Compound  Space group  System  Theory  Remark  Computed VBM–CBM gap [eV]  observed
Cr3NiP4 (chromium nickel phosphide)  Pm, no. 6  -  PBEsol  -  0.00  -
Ba3GeBr2  Immm  -  HSE06  -  0.32  -
ordered PbS0.6Se0.4  Immm, no. 71  -  evGW0@PBEsol  -  0.46  -
C26H18Se2  P-1, no. 2  -  r²SCAN+D3(BJ)  doubtful: the cell isn't fully relaxed  2.05  -
ZrVS2Se2  P-6m2, no. 187  lattice fixed to that of MoVS2Se2  HSEsol  -  0.00  -
SrCaNI  P-6m2  P3m1 order with 0% unlike pairs  DD-r²SCANH  -  3.57  -
Ir-Cu compound IrCu6  R-3m, no. 166  -  PBEsol  -  0.00  -
TiNbRu2Co2  Imm2  -  HSE06  -  0.00  -
Ag2CaSiS4  Pmn21  -  B3LYP  -  3.35  -
La2Pd4Sn3Si (lanthanum palladium tin silicide)  P-4m2, no. 115  -  HSE06  -  0.00  -
ordered AlP0.5As0.5  Pmn2_1, no. 31  +2.4% [010] uniaxial strain  OFR2  -  1.56  -
lead monotelluride  Cmcm, no. 63  -  PBE0  -  0.97  PbTe (rock salt, Fm-3m): band gap = 0.19 eV (4 K, earlier experiment)
CaCdPH  P6_3mc, no. 186  +1% equibiaxial strain in (0001)  LDA  -  1.04  -
Y3IrAl3SnGe  P-6, no. 174  -  PBEsol  -  0.00  -
Y2NbVO8 (yttrium niobium vanadium oxide)  I-4m2, no. 119  +1% equibiaxial strain in (110)  r2SCAN  -  3.72  -
CsRb2CdF5 (cesium rubidium cadmium fluoride)  Immm, no. 71  -1.5% equibiaxial strain in (100)  HSE06  -  6.34  -